DFT results

When Nb₆VW₂ [C2/m, monoclinic] is calculated with DFT (r2SCAN), the volume is 16.9 Å³ per atom.
We ran DFT (r2SCAN) on Mg₄In₅Sn [P4/mmm, tetragonal] and found that its volume is 23.6 Å³ per atom.
When NaTl₂YCl₆ [R-3, rhombohedral] is calculated with r2SCAN+rVV10, the volume is 28.1 Å³ per atom.
We ran DFT (r2SCAN) on SrAuScSe3 [Pnma] and found that its volume is 24.1 Å³ per atom.
When VOI [Pmmn] is calculated with r2SCAN+U+rVV10, the volume is 20.7 Å³ per atom.
We ran DFT (r2SCAN) on Ni7PdPt4 [P-1] and found that its volume is 12.8 Å³ per atom.
We ran r2SCAN+rVV10 on Li₃Tl₃MgBr₈ [R-3m, rhombohedral] and found that its volume is 28.1 Å³ per atom.
We ran r2SCAN+rVV10 on TiP₂S₆ [Fdd2, orthorhombic] and found that its volume is 24.8 Å³ per atom. When TiP2S6 (Fdd2) is measured, the volume is 24.13 Å³/atom (diffraction).
We ran r2SCAN+U on RbNpTiO₅ [C2/c, monoclinic] and found that its volume is 17.0 Å³ per atom.
We ran DFT (r2SCAN) on BaMgAsH [P3m1, trigonal] and found that its volume is 22.5 Å³ per atom.
We ran r2SCAN+rVV10 on Bi₂GaSe₄Cl [C2/m, monoclinic] and found that its volume is 25.1 Å³ per atom.
We ran DFT (r2SCAN) on RaPb₃F₈ [I4/mmm, tetragonal] and found that its volume is 18.3 Å³ per atom.
We ran r2SCAN+rVV10 on NiCo₃Se₈ [C2/m, monoclinic] and found that its volume is 17.8 Å³ per atom.
When NaAuP [C2/m] is calculated with DFT (r2SCAN), the volume is 21.6 Å³ per atom.
When SrCrRhP₂ [I-4m2, tetragonal] is calculated with DFT (r2SCAN), the volume is 18.5 Å³ per atom.
When YMnGa₄ [Cmcm, orthorhombic] is calculated with DFT (r2SCAN), the volume is 17.9 Å³ per atom.